Calculated properties

MgAl2S4 (space group Pna21) was studied in r²SCAN, where its cell volume per atom equals 22 Å³ per atom. As measured, MgAl2S4 (Pnma) has a volume of 19.10 Å³/atom (diffraction). Within r2SCAN+rVV10, Sc4Se5 (space group P-1) is found to have an enthalpy of formation of -2.0 eV per atom. TlFeTe₂ (space group P2₁/c) was studied in r2SCAN+rVV10 (remark: with spin-orbit coupling), where its ΔE vs. competing phases equals 36 meV per atom. Within r²SCAN, BiAlO$_3$ (space group Pnma) (spin polarisation off) is found to have a crystal density of 7.07 g/cm3 and a cohesive energy per atom of 5.06 eV per atom. Measurements on BiAlO3 (perovskite, R3c) find a density of 8.201 g/cm³ (from unit-cell volume). SrSnSe$_2$ (space group P4/mmm) was studied in r2SCAN+rVV10, where its total magnetic moment per atom equals 0.0 μB per atom. Within r2SCAN+rVV10, Cu2Mo2Te5 (space group P312) is found to have an enthalpy of formation of -0.2 eV per atom. Within r2SCAN+U fit to orders, K$_9$Co$_7$O$_{16}$ (space group P2) (transition: Curie) is found to have a T$_C$^MFA (total-energy mapping) of 895 K, a Curie-Weiss temperature from energy mapping of -941 K, a spin-wave bandwidth (total-energy mapping method) of 147 meV and a spin-wave stiffness D from energy mapping of 847 meV Å². SmAgUO$_5$ (space group P2$_1$/c) was studied in r²SCAN, where its enthalpy of formation equals -2.9 eV per atom. Within r²SCAN, YFe$_2$CAs (space group Cmcm) is found to have a crystal density of 6.68 g/cm3, a ΔE vs. competing phases of 231 meV per atom, a cohesive energy per atom of 5.28 eV per atom and a total density of states (TDOS) at E$_F$ of 0.15 per eV per atom. Within r2SCAN+rVV10, ScNbSe$_4$ (space group P$\bar{3}$m1) is found to have a total magnetic moment per atom of 0.0 μB per atom. Ag3V4O12 (space group C2) was studied in r²SCAN, where its shear modulus μ equals 15 GPa and its elastic modulus (E) equals 42 GPa. Bi$_2$SnS$_5$ (space group C2/m) was studied in r2SCAN+rVV10, where its crystal density equals 5.93 g/cm3, its ΔE vs. competing phases equals 56 meV per atom and its cohesive energy per atom equals 3.42 eV per atom.